DFT results

Crystal & Space group & System & observed & Theory & Remark & Result \\
\hline
Ta-Ni-Al compound TaNi₅Al₄ & P4/mmm, No. 123 & - & - & AM05 & - & enthalpy of formation -0.6 eV/atom \\
Mo-W compound MoW₂ & Cmme, No. 67 & on the lattice of TaW2 & - & HSE03+SOC & - & N(E) within ~0.2 eV of EF 0.362 states/eV per atom \\
Ge₃SiO₈ & R3̄, No. 148 & on the lattice of Sn3SiO8 & - & M06-2X & - & calculated energy band gap 4.9 eV \\
V-Co-Ag compound V₄CoAg & P4/mmm, No. 123 & on the lattice of Ti4CoAg & - & PBEsol & without LO-TO splitting & highest-frequency Γ mode without LO–TO splitting 241 cm-1 \\
barium gold oxide (BaAuO₂) & P6₃/mmc, No. 194 & +2.25% shear strain between [0001] and [11-20] & - & MACE-MPA-0 (machine-learned potential) & - & strain energy 0.275 meV/atom; shear component of the stress tensor 0.162 GPa \\
Al₃PAsSb & Cm, No. 8 & - & - & r²SCAN & - & directionally averaged hole effective mass (harmonic mean) 0.261 m0 \\
LaScTe & P4/nmm & - & - & PBEsol & - & cell volume per atom 27 Å3/atom \\
Si₅C & P3m1, No. 156 & +1.6% biaxial strain in the (0001) plane, other dimensions held & - & LDA & - & calculated energy band gap 0.0 eV \\
tin sulfide (SnS₂) & I4̄2d, No. 122 & - & - & PBEsol & - & cell volume per atom 28 Å3/atom \\
GaPSSe₃ & P1, No. 1 & on the lattice of GaAsSSe3 & - & PBE0 & - & lowest q = 0 optical phonon frequency ν_opt (minus sign if imaginary) 54.36 cm-1 \\
TiTe2 & R3m & - & TiTe2 (P-3m1): band gap 0 eV (metallic, no gap) & LDA (VWN) & - & calculated energy band gap 0.0 eV \\
HfInSe & P4/nmm & - & - & vdW-DF3-opt2 & - & N(E) within ~0.2 eV of EF 0.415 states/eV per atom \\